Calculated properties

## Cd5Zn2Te7 [R3m], v(Cd)⁰ center (site 1 of 5), cell size N_atoms = 42
r2SCAN results
mean outward relaxation of the nearest neighbours around the defect: -0.260 Å
largest displacement magnitude among host-lattice atoms: 0.287 Å

## ZrNbGa (1 0 0) [P4/nmm], t_film = 9.6 Å
r²SCAN+D3(BJ)-ATM results
surface formation energy: 2.43 J/m²

## Mn2Au3Al [P4mm]
MS0 results
D(E) averaged from about 0.4 eV below to about 0.4 eV above E_F: 0.298 states/eV per atom
near-E_F spin polarization: -4.39 %
max. atomic spin moment m_s: 4.188 μ_B

## K2Na2Ag2SbBi [Pm]
LDA results
volume per atom: 28.2 Å3/atom

## KAuSeS [I4/m]
r2SCAN results
orientationally averaged effective hole mass (harmonic average): 1.893 mₑ
alloy formation enthalpy from the P4/mbm parent compounds KAuSe2 and KAuS2: 4.261 meV atom⁻¹

## SrPt4Ga2Al [R-3m], Ca(Sr) center, substituted fraction x = 1/4
PET-OMAD-S (machine-learned potential) results
energy of substitution: -0.01 eV

## Ru4Co5Ir3 [C2]
MACE-MPA-0 (machine-learned potential) results
formation energy per atom: 0.08 eV/atom

## Ba2AlTaO6 [R-3m], Cd substituting for Al (site 1 of 2), 1 in 4
PBEsol results
energy of substitution: 6.68 eV

## TiCu2Al [P63/mmc]
PET-OMAD-S (machine-learned potential) results
arithmetic mean of the Voigt and Reuss shear moduli: 68.86 GPa
Young's modulus (Voigt–Reuss–Hill average): 175.7 GPa
elastic constant C11: 228.2 GPa
elastic constant C12: 100.6 GPa
elastic constant C13: 67.92 GPa
elastic constant C33: 248.2 GPa

## BaLa3Sr4Zn2 [Amm2]
PBEsol results
D(E) averaged from about 0.4 eV below to about 0.4 eV above E_F: 1.259 states/eV per atom
alloy formation enthalpy from the I4/mmm parent compounds Ba2Sr2Zn and La2Sr2Zn: 12.65 meV atom⁻¹

## Sc3TaNb2C6 [C2/m], Nb(Sc)⁰ center (site 2 of 2), cell size N_atoms = 36
HISS results
D(E) averaged from about 0.4 eV below to about 0.4 eV above E_F: 0.114 states/eV per atom

## SrPb2O2Cl2 [C2/m], 2D slab, 2 ML
rVV10 results
theoretical direct gap E_g,dir: 2.531 eV

## ordered Sn0.8Ge0.2S0.2Se1.8 [Cm], 2D slab, 1 layer thick
rVV10 results
remark: doubtful
CBM depth below vacuum: 5.65 eV

## rock-salt SnSe [Fm-3m], (110) surface, 12.6 Å film
optB88-vdW results
theoretical direct gap E_g,dir: 0.658 eV
lab value: bulk SnSe (orthorhombic layered Pmcn, Pnma): smallest direct gap 1.05 eV (300 K, polarised white-light reflection/transmission)

## Zr3Fe2Rh, (110)-oriented slab, ~9 Å thick ({110} of the parent cubic lattice)
PBEsol+DMFT results
max. long-lived d moment (PM state): 0.382 μ_B
highest instantaneous on-site magnetic moment of the d electrons: 1.810 μ_B
quasiparticle mass renormalization: 1.329

## ZrIrCuAl [F-43m], (110) surface, 8.9 Å film
HSE06 results
D(E) averaged from about 0.2 eV below to about 0.2 eV above E_F: 0.401 states/eV per atom

## Au3Ag2 [I4/mmm], (110) surface, 8.1 Å film
HSE06 results
theoretical band gap E_g: 0.00 eV

## BaSiF6 [Fm-3m], (110) surface, 12.1 Å film
PET-MAD-S 1.6 (machine-learned potential) results
surface formation energy: 0.52 J/m²

## Zn2SiO4 (zinc silicate) [I-42d], H(O) center, substituted fraction x = 1/16
r²SCAN+D4 results
energy of substitution: 5.98 eV

## TiSiO4 (titanium orthosilicate) [Cmmm], (0 1 0) surface, t_film = 6.3 Å
r2SCAN results
ionisation energy: 8.06 eV

## SrFe2P4 [I4/mmm], As(P) center, substituted fraction x = 1/16
r²SCAN+rVV10 results
energy of substitution: 0.71 eV

## MgLaNi2Ga2 [P-3m1], (11-20) surface, 4.2 Å film
HSE06 results
remark: doubtful: it includes the strain energy of another functional's geometry
surface formation energy: 1.18 J/m²

## Y3ScIn4, (110)-oriented slab, ca. 10 Å thick, outermost indium exchanged for gallium
r2SCAN results
electron work function: 3.44 eV

## Cs2BaSn2Te4 [C2/m]
HSE06 results
theoretical widest DOS gap near the Fermi level E_F: 1.091 eV
theoretical HOMO-LUMO energy gap ΔE_HL: 1.091 eV

## ordered In0.25Al0.75As0.5Sb0.5 [P3m1]
LDA results
remark: doubtful: it includes the strain energy of another functional's geometry
formation energy per atom: -0.20 eV/atom

## BaV2P4O14 [P-1]
HSE06 results
theoretical HOMO-LUMO energy gap ΔE_HL: 3.224 eV
max. atomic spin moment m_s: 1.655 μ_B

## Lu2FeS4 [Fd-3m], Br substituting for S, 1 in 16
PBEsol results
energy of substitution: 0.17 eV

## Ag2CdSiSeTe3 [Cm]
HSE06 results
volume per atom: 30.1 Å3/atom

## Pd3Sn2S2 [I2_13], Bi(Sn) center, substituted fraction x = 1/8
LDA results
remark: doubtful: it includes the strain energy of another functional's geometry
energy of substitution: 0.19 eV

## YPo [Fm-3m]
TM results
remark: doubtful: it includes the strain energy of another functional's geometry
formation energy per atom: -1.00 eV/atom

## TaRh2Al [I4/mmm], v(Al)⁰ center, relative to the pure elements, supercell of 32 atoms
WC results
remark: doubtful: it includes the strain energy of another functional's geometry
E_f: 2.61 eV

## TaWGe (10-10) [P-62m], t_film = 6.1 Å
r²SCAN+SOC results
electron work function: 4.70 eV